Experiment gives ZnS (P63mc) a volume of 19.81 Å³/atom (diffraction).
Task: estimate the rev-vdW-DF2 result for wurtzite ZnS.
Answer: V/N 20 A^3/atom

Q: What does GGA-PBEsol give for C1 In6 S1 (space group #187)?
A: The V/N is 27 A^3/atom.

Task: estimate the PET-OMat-S (machine-learned potential) result for Cr1 Mn1 Ta2 W2 (space group #12).
Answer: V/N 16 A^3/atom

Q: What does PET-MAD-S 1.6 (machine-learned potential) give for InGa6ScN8 (space group P-42m)?
A: The V/N is 12 A^3/atom.

Q: What does GFN1-xTB (tight binding) give for Al4 As3 P1 (space group #215)?
A: The V/N is 22 A^3/atom.

Q: What does MACE-MPA-0 (machine-learned potential) give for Ge1 O4 Sn2 Zn1 (space group #8) ((100) biaxial strain, ε = +1.2%)?
A: The V/N is 17 A^3/atom.

Measurements on CuAsS (Pnma) find a volume of 19.37 Å³/atom (diffraction).
Q: What does MACE-MPA-0 (machine-learned potential) give for lautite (CuAsS)?
A: The V/N is 20 A^3/atom.

Task: estimate the EAM (force field) result for Co7 Fe1 (space group #25).
Answer: V/N 11 A^3/atom